Formula & Space group & Case & Theory & Remark & Result & measured \\
\hline
Zn2MgS3 & P3m1, no. 156 & - & GGA-PBE & - & volume 21 Å3/atom & - \\
La2Si2O7 & P21/m, no. 11 & - & HSE & - & calculated band gap 6.7 eV & - \\
LuYLa4O9 & Cm, no. 8 & -0.5% biaxial strain in the (100) plane & GGA-PBEsol & - & harmonic mean of the directional hole effective masses 2.070 m0; strain energy 0.355 meV atom⁻¹; direction-averaged in-plane stress σip (positive for tension) -0.650 GPa & - \\
AlInN2 & R3m, no. 160 & - & GGA-PBE & - & volume 13 Å3/atom & - \\
ZrHf3S8 & C2/m, no. 12 & - & PBE+D3(BJ) & doubtful & electron effective mass m* 0.55 m0 & - \\
SnHfO4 & P-4m2, no. 115 & - & GW (G₀W₀@LDA) & - & calculated band gap 3.4 eV & - \\
Al2PSb & P3m1, no. 156 & - & MS2 & - & harmonic mean of the directional hole effective masses 0.294 m0 & - \\
CuPt-ordered GaAlAs2 & - & - & GGA-PBEsol & - & volume 23 Å3/atom & - \\
rhombohedral ScCuO2 & - & - & GGA-PBE & - & ΔHf -2.5 eV/atom & - \\
GaInN2 & P3m1, no. 156 & +1.2% biaxial strain in the (0001) plane & GFN1-xTB (tight binding) & - & strain energy 2.011 meV atom⁻¹; direction-averaged in-plane stress σip (positive for tension) 1.868 GPa & - \\
Mn4N & Pm-3m & -1.2% biaxial strain in the (111) plane & GGA-PBE & doubtful & density of states at the Fermi energy 0.996 states/eV per atom; spin polarization around the Fermi energy 63.34 %; largest single-site spin moment (m_max) 3.050 μ_B & unstrained Mn4N (Pm-3m): ordered moment 0.9 μB (for Mn, face-centre site) \\
In4Se3S & P3m1, no. 156 & -1.5% biaxial strain in the (0001) plane & PBE+D3(BJ) & - & volume 28 Å3/atom & - \\
ZnHg2Cd3Te6 & P3m1, no. 156 & - & r²SCAN & - & calculated band gap 0.5 eV & - \\
SnSi4Ge5 & Imm2, no. 44 & - & r²SCAN & - & calculated minimum direct band gap 0.517 eV & - \\
Lu2YLaO6 & R32, no. 155 & at 8 GPa & MACE-MPA-0 (machine-learned potential) & - & volume 14 Å3/atom & - \\
MnP-type PtGe & Pnma & - & DFT-LDA & - & volume 16 Å3/atom & volume 16.14 Å³/atom (diffraction) \\
Co3NiCu4 & C2 & +1% biaxial strain in the (100) plane & EAM (force field) & - & volume 12 Å3/atom & - \\
Zn2PbGeO6 & R3 & - & MACE-MPA-0 (machine-learned potential) & - & wavenumber of the lowest-lying optical phonon at the Brillouin zone centre (negative if imaginary) 100.5 1/cm & - \\
Pt3YB & Pm-3m, no. 221 & - & PET-OMat-S (machine-learned potential) & - & volume 16 Å3/atom & - \\
WSSe & Pm & - & PBE+rVV10L & - & calculated band gap 0.8 eV & WSSe (P3m1): optical gap 1.9 eV (film, 1 layer, 0 K, photoluminescence) \\
GeSi5 & P3m1, no. 156 & +2.25% biaxial strain in the (0001) plane & DFT-LDA & - & wavenumber of the lowest-lying optical phonon at the Brillouin zone centre (negative if imaginary) 82.87 1/cm & - \\
orthorhombic MgGeN2 & Pna21, no. 33 & +1.5% uniaxial strain along [001], other dimensions held & HSE06@PBE & - & calculated minimum direct band gap 4.022 eV & MgGeN2 (Pna21): band gap 4.28 eV (film, optical transmittance) \\
CdCo2Zn7O10 & P3m1 & - & r²SCAN & - & largest single-site spin moment (m_max) 2.650 μ_B & - \\
Zr2HfSiO8 & Amm2, no. 38 & - & r²SCAN & - & calculated band gap 4.1 eV & - \\